Calculated properties

Compound	Space group	Functional	Remark	Formation energy from the elements [eV/atom]	measured
YbCl2 (ytterbium dichloride)	Pbca	revPBE	-	-2.17	formation enthalpy = -800 kJ/mol (298 K)
tetragonal tungsten silicide	I4/mmm	DFT-r2SCAN	-	-0.31	formation enthalpy = -92.9 kJ/mol (tetragonal)
Nb2S11Tl4	P-1	SCAN	-	-0.64	-
TeCl4 (tellurium(IV) chloride)	C2/c	PBE0	it relaxed far from the starting structure	-0.63	formation enthalpy = -323.84 kJ/mol, or -0.67128 eV/atom (298 K)
rock-salt yttrium monosulphide	-	PBE0	-	-2.16	-
HgCl2	Pnma	DFT-r2SCAN	-	-0.79	formation enthalpy = -55 kcal/mol (HgCl2 type, 298 K)
In4Te3 (tetraindium tritelluride)	Pnnm	B3LYP	it relaxed far from the starting structure	-0.45	formation enthalpy = -235.5 kJ/mol (powder, 298.15 K, bomb calorimetry of the reaction with Te to InTe)
CsCl-type caesium iodide	-	SCAN	-	-1.75	formation enthalpy = -337 kJ/mol (298 K)
MgB4 (magnesium tetraboride)	Pnma	DFT-PBEsol	-	-0.14	formation enthalpy = -73.67 kJ/mol, or -0.1527 eV/atom (calorimetry)
zinc-blende silver monoiodide	-	HSE06+D3	-	-0.27	formation enthalpy = -14.91 kcal/mol (zinc blende (γ))
LaTe3 (lanthanum tritelluride)	Cmcm	DFT-PBEsol	-	-1.09	-
B2 ScAl	Pm-3m	PET-MAD (a learned potential that was trained on r2SCAN), at its own relaxed structure and not DFT's	-	-0.48	-